When La3PtPd8 (R-3m) is calculated with hybrid DFT (HSE06), the E_f is -0.9 eV/atom. When chalcopyrite CdGeP2 ((110)-plane biaxial strain: +2.4%) is calculated with DD-r²SCANH, the computed direct band gap is 1.392 eV and the 50th-percentile optical transition energy is 4.309 eV. Experimentally, unstrained CdGeP2 (I-42d) has a band gap of 1.8 eV (0 K). We ran DFT-LDA on HfRh (P4/mmm) and found that its mean atomic volume is 17 A^3/atom. Measurements on HfRh (Pm-3m) find a volume of 16.80 Å³/atom (diffraction). When Rb2NaNF6 (Fm-3m) (on the lattice of Cs2NaNF6) is calculated with CAM-B3LYP, the computed energy band gap is 7.1 eV. We ran PET-MAD-S 1.6 (machine-learned potential) on theta-TaN (P-6m2) and found that its mean atomic volume is 11 A^3/atom. When TaN (P-6m2) is measured, the volume is 10.78 Å³/atom (diffraction). When ordered MgPt2Al0.5Ga1.5 (C2/c) is calculated with PET-OMAD-S (machine-learned potential), the bulk modulus is 123 GPa. We ran rVV10 on VS3 (P-1) and found that its DOS near EF (about ±0.4 eV) is 0.300 states/eV per atom and its maximum spin magnetic moment on a single atom is 0.921 μ_B. When Fe3Sn4 (C2/m) (pressurized to 3 GPa) is calculated with PET-OMat-S (machine-learned potential), the mean atomic volume is 18 A^3/atom. We ran DFT (PBEsol) on Lu5TiZn6 (Immm) (constrained to the Y5TiZn6 lattice) and found that its bulk modulus is 60 GPa. When Cu4HF3 (Pm-3m) is calculated with hybrid DFT (HSE06), the computed direct band gap is 1.466 eV. We ran DFT (r2SCAN) on Ti3SbO2 (P-3m1) (pressurized to 6 GPa) and found that its computed energy band gap is 0.0 eV. We ran DFT (PBEsol) on NbCr4Al3 (P4/mmm) and found that its DOS near EF (about ±0.2 eV) is 0.673 states/eV per atom, its degree of spin polarisation around EF is -2.53 %, its maximum spin magnetic moment on a single atom is 2.502 μ_B, its orbital moment of the most magnetic element is -0.011 μ_B, its polycrystalline shear modulus in the Voigt-Reuss-Hill approximation is 90.59 GPa and its VRH-averaged elastic modulus E is 224.8 GPa. We ran optB88-vdW on ordered Sn1.25Si0.75Pb (P3m1) (pressurized to 2 GPa) and found that its DOS near EF (about ±0.4 eV) is 0.214 states/eV per atom. When ordered Hf0.25Ti0.75C (Pmmm) is calculated with PET-MAD-S 1.6 (machine-learned potential), the lowest q = 0 optical phonon frequency ν_opt (minus sign if imaginary) is -306.4 cm-1. When Cs3ScF6 (Fm-3m) is calculated with DFT (r2SCAN), the mean atomic volume is 22 A^3/atom. When Mg4La2PtCd (Amm2) is calculated with DFT (PBEsol) (remark: without LO-TO splitting), the maximum zone-center phonon frequency (no LO-TO splitting) is 269 cm-1. We ran hybrid DFT (HSE06) on C9Fe3O9Te2 (P-1) (pressurized to 1.5 GPa) and found that its computed direct band gap is 2.673 eV. We ran SevenNet-0 (machine-learned potential) on Au2Mo2O7 (P-1) and found that its bulk modulus is 29 GPa. When BAl4PSb4 (R3m) is calculated with DFT (r2SCAN), the E_f is -0.1 eV/atom. We ran vdW-DF2 on PbSn2Se3 (P-3m1) (remark: without LO-TO splitting) and found that its maximum zone-center phonon frequency (no LO-TO splitting) is 145 cm-1. When AsRhF6 (R-3) is calculated with hybrid DFT (HSE06), the E_f is -1.9 eV/atom. When NbIrCuAl (P42/mmc) is calculated with PBEsol+DMFT, the max. long-lived d moment (PM state) is 0.153 μ_B, the max. d-shell μ_inst is 1.715 μ_B and the quasiparticle mass enhancement 1/Z is 1.088. When TbCuAs2 (P4/nmm) is calculated with DFT (PBEsol), the mean atomic volume is 18 A^3/atom. Experiment gives TbCuAs2 (P4/nmm) a volume of 18.83 Å³/atom (293 K, diffraction). We ran DFT (PBEsol) on YScCTe (P6_3mc) and found that its mean atomic volume is 20 A^3/atom.